First-principles data

1. PbSi3CGe3 [Pmm2], +2.4% biaxial strain in the (100) plane: r²SCAN atomic volume 21.1 Å³ per atom
2. tetragonal Hf2Au3Li [P4mm]: PBEsol atomic volume 17.6 Å³ per atom
3. cubic PtAg3 [Pm-3m], +2% [001] uniaxial strain: LDA atomic volume 15.7 Å³ per atom
4. tetragonal Ta4N3 [I4/mmm], +0.8% [001] uniaxial strain: r²SCAN atomic volume 11.8 Å³ per atom
5. rhombohedral Ag2TiCl6 [R-3]: r2SCAN+SOC atomic volume 23.6 Å³ per atom
6. orthorhombic HfAuNiCu [Pmmm]: MS-PBEl atomic volume 14.9 Å³ per atom
7. monoclinic ordered Hg0.25Zn0.5Cd0.25S0.25Se0.75 [Cm], +0.75% (001) biaxial strain: PET-OMat-S (machine-learned potential) atomic volume 26.0 Å³ per atom
8. tetragonal MgC2 [P42/mnm], +1.6% (110) biaxial strain: MACE-MPA-0 (machine-learned potential) atomic volume 13.1 Å³ per atom
9. orthorhombic ordered PtGe0.5Si0.5 [Pmn21]: AM05 atomic volume 15.4 Å³ per atom
10. hexagonal Ni6CoSb [P-6m2]: SevenNet-l3i5 (machine-learned potential) atomic volume 11.9 Å³ per atom
11. triclinic ordered CsSbS0.5Se1.5 [P1]: r²SCAN atomic volume 40.5 Å³ per atom
12. In3GaAlAs5 [Cm], at 4 GPa: r²SCAN atomic volume 24.6 Å³ per atom
13. orthorhombic ScPdCu2Ni2 [Imm2]: PBEsol atomic volume 12.8 Å³ per atom
14. monoclinic ordered Hg0.25Mg0.75Te0.75Se0.25 [Pm]: LDA atomic volume 30.7 Å³ per atom
15. orthorhombic LaNiAl2 [Cmcm]: HSE06 atomic volume 19.8 Å³ per atom
16. cubic Sn6SiO8 [F-43m]: optB86b-vdW+U atomic volume 18.4 Å³ per atom [experiment: Sn6SiO8 (P63mc): volume 18.77 Å³/atom (diffraction)]
17. Cd2Pb2SeS3 [C2]: LDA atomic volume 22.6 Å³ per atom
18. monoclinic Ag2H6As2IBr [Pm]: optB88-vdW atomic volume 18.9 Å³ per atom
19. BeO [P42/mnm]: MS-B86bl atomic volume 7.3 Å³ per atom [experiment: volume 6.97 Å³/atom (diffraction)]
20. hexagonal MoRu2Ni [P-6m2], at 1.5 gigapascals: PBEsol atomic volume 13.2 Å³ per atom
21. CeOsSi3 [I4mm]: MACE-MPA-0 (machine-learned potential) atomic volume 17.8 Å³ per atom
22. TiNbRh4Al2 [Pmm2]: PBEsol atomic volume 14.4 Å³ per atom
23. cubic CdSnF6 [Fm-3m], at 16 gigapascals: r²SCAN atomic volume 15.8 Å³ per atom [experiment: CdSnF6 (R-3) at ambient pressure: volume 15.06 Å³/atom (diffraction)]
24. monoclinic GaTaO4 [C2/m]: PBEsol atomic volume 12.5 Å³ per atom
25. trigonal Ga2AlP2Sb [P3m1], at 6 gigapascals: PET-MAD-S 1.6 (machine-learned potential) atomic volume 21.3 Å³ per atom
26. InYO2 [P63/mmc]: PBEsol atomic volume 16.5 Å³ per atom
27. Ni5As [Cmmm]: HSE06 (remark: doubtful) atomic volume 11.4 Å³ per atom
28. rhombohedral Sr3Bi2O8 [R-3m]: LDA atomic volume 16.1 Å³ per atom
29. wurtzite InP, -0.8% (11-20) biaxial strain: CHGNet 0.3.0 (machine-learned potential) atomic volume 26.3 Å³ per atom [experiment: unstrained InP (F-43m): volume 25.27 Å³/atom (diffraction)]
30. LiFeZrSnO6 [R3]: r²SCAN (remark: not the ground state) atomic volume 11.3 Å³ per atom
31. triclinic ordered AlTe0.75Se0.25At [P1]: HSE06+D3(BJ) atomic volume 33.7 Å³ per atom
32. orthorhombic ordered In0.25Ga0.75P0.75As0.25 [Amm2]: MACE-MPA-0+D3(BJ) (machine-learned potential) atomic volume 22.3 Å³ per atom